In the lab, LaCuSi (P63/mmc) shows a volume of 21.41 Å³/atom (diffraction). HSE predicts that LaCuSi (P6_3/mmc, no. 194) has an average volume per atom of 21.6 Å3/atom.

HSEsol+SOC gives Ag2Au (I4/mmm) (+3% biaxial strain in the (001) plane) an average volume per atom of 17.0 Å3/atom.

DD-PBE0 predicts that Ga2SeS (P3m1) has a calculated E_gap of 2.38 eV.

MACE-MPA-0+D3(BJ) (machine-learned potential) gives SnGe2Se6 (C2/c, no. 15) a compression modulus of 25 GPa.

GGA-PBEsol gives Hf2ZrC2 (R-3m, no. 166) a calculated E_gap of 0.00 eV.

GGA-PBEsol predicts that Pt2CuAu (I4/mmm, no. 139) (on the lattice of Pt2CuZn) has a basal-plane ρλ of 7.238 10⁻¹⁶ Ω m² and an out-of-plane (c-axis) ρλ product of 7.013 10⁻¹⁶ Ω m².

r2SCAN0 gives NaK3ZrSe4 (P-43m, no. 215) a calculated min. direct gap of 3.667 eV.

TASK predicts that Rb3Tl2InO6 (C2/m, no. 12) has a calculated E_gap of 2.22 eV.

GGA-PBEsol gives CaSiGeO5 (C2/c, no. 15) a calculated E_gap of 3.72 eV.

HSE predicts that BaLaRu2Ge2 (P4mm, no. 99) has an E_f of -0.67 eV atom⁻¹.

r²SCAN predicts that ordered Ga0.25Al0.75As0.25Sb0.75 (R3m, no. 160) has an electron effective mass of 0.10 mₑ.

WC predicts that Au3Sn4 (C2/m, no. 12) has an average volume per atom of 23.8 Å3/atom.

r²SCAN predicts that MgNb2Ir3 (P4/mmm, no. 123) (remark: without LO-TO splitting) has a top zone-centre optical mode of 317 1/cm.

MGGAC gives ScPS2 (Cm, no. 8) a calculated min. direct gap of 1.674 eV.

MACE-MPA-0 (machine-learned potential) predicts that Ni2CuSb (Fm-3m) has an E_f of -0.09 eV atom⁻¹.

WC gives Zr5C2N3 (P-6m2) a DOS near EF (about ±0.2 eV) of 0.524 states/eV per atom.